## ZnCdS2 in P-4m2
HSE06@PBE results
calculated electronic band gap: 2.62 eV

## lead metastannate in Cmcm, orthorhombic, neutral missing oxygen atom (VO) (site 2 of 2), 30-atom cell
r2SCAN+D3(BJ) results
mean outward relaxation of the nearest neighbours around the defect: 0.007 angstrom
largest displacement of a host atom: 0.285 angstrom

## titanium tin oxide (Ti2SnO6) in C222, orthorhombic
DFT (PBEsol) results
atomic volume: 20.9 Å^3/atom

## LiSi2N3 in Cmc2_1, orthorhombic
HSE06@PBE results
calculated maximum gap around the Fermi energy: 6.505 eV
calculated E_LUMO − E_HOMO: 6.505 eV
lab value: band gap 6.4 eV (powder)

## tin silicide (SnSi3) in Pmn2_1, orthorhombic, (100) surface plane, 6.0 Å film, hydrogen-capped
PET-OMAD-S (machine-learned potential) results
γ (relative to bulk and molecular H2): 0.184 J/m2

## magnesium cadmium zinc sulfide (MgCdZn3S5) in R3m, rhombohedral
DFT (PBE) results
remark: doubtful: it includes the strain energy of another functional's geometry
formation energy: -0.87 eV atom⁻¹

## RbCuTe in P4/nmm, (100) surface, 4.7 Å film
HSEsol results
ionization energy: 2.99 eV

## hafnium titanate in P2_12_12, orthorhombic, tantalum-on-hafnium substitution (TaHf), 1 in 4
PBE0 results
calculated E_LUMO − E_HOMO: 0.000 eV

## chalcopyrite CdGeAs2 in I-42d, (110) surface, 8.6 Å film
PW91 results
E_vac − E_CBM: 4.30 eV

## alpha-quartz SiO2 in P3221, (0001) surface, 16.3 Å film
r2SCAN meta-GGA results
ionization energy: 8.71 eV
lab value: SiO2 (amorphous): ionisation energy 9.4 eV

## Co-Pt-Cu compound Co4Pt3Cu5 in Pmm2, orthorhombic
EAM (force field) results
bulk modulus B0: 162 GPa

## Y-Ag compound Y3Ag2, (100)-oriented film, about 8 Å thick, with Au for the outermost Ag
DFT (PBE) results
mean NN distance: 2.977 angstrom
distance between the outermost atomic planes: 6.432 angstrom
distance from a substituted site to the nearest host atom in the film: 2.973 angstrom

## NiTiO2Br2 in Pmm2, orthorhombic
LDA+U results
net spin moment: 0.33 Bohr magnetons per atom

## (010)-oriented Ti3WCN surface in Imm2, orthorhombic, 6.4 Å film
r2SCAN+SOC results
D(E) averaged from about 0.2 eV below to about 0.2 eV above EF: 0.518 states/eV per atom

## In2Ga3AlSb5As in Cm, monoclinic
PET-OMat-S (machine-learned potential) results
formation energy: -0.13 eV atom⁻¹

## indium gallium aluminum phosphide (In3Ga4AlP8) in Pm, monoclinic, ruthenium-on-gallium substitution (RuGa) (site 2 of 4), 1 in 8
DFT (PBE) results
remark: doubtful
energy of substitution: 1.50 eV

## Ge3Si3C2 in P3m1, neutral Ge vacancy (next to 1 C), 32-atom cell
r2SCAN meta-GGA results
D(E) averaged from about 0.4 eV below to about 0.4 eV above EF: 0.136 states/eV per atom

## Al2In2PAs2Sb in Cmmm
r2SCAN meta-GGA results
ρ_calc: 5.656 g/cm³
mean NN distance: 2.714 angstrom
unit-cell parameter a: 7.981 angstrom
b: 11.08 angstrom
c lattice constant: 3.892 angstrom
avg. distance from In to its 6 NNs: 2.785 angstrom

## Ga6As3PSb2 in P1
PBEsol+D3 results
formation energy: -0.25 eV atom⁻¹

## indium scandium aluminum oxide (InSc2AlO6) in R3, rhombohedral
r2SCAN meta-GGA results
remark: doubtful: it includes the strain energy of another functional's geometry
formation energy: -3.19 eV atom⁻¹

## yttrium iridium cobalt silicide (YIrCoSi2) in I-4m2, tetragonal, neutral yttrium on the cobalt site (YCo), 25-atom cell
DFT (PBE) results
D(E) averaged from about 0.4 eV below to about 0.4 eV above EF: 0.467 states/eV per atom

## Pt2Mo-type VNi2 in Immm, (001) surface, 7.5 Å film
r2SCAN meta-GGA results
D(E) averaged from about 0.2 eV below to about 0.2 eV above EF: 1.361 states/eV per atom

## GeBi2Se4 in R3m, rhombohedral, antimony-on-germanium substitution (SbGe), 1 in 4
PET-OMat-S (machine-learned potential) results
remark: doubtful: it includes the strain energy of another functional's geometry
energy of substitution: -0.06 eV

## (11-20)-oriented lithium indium telluride surface in P3m1, trigonal, 9.2 Å film
HSE06 hybrid DFT results
ionization energy: 6.03 eV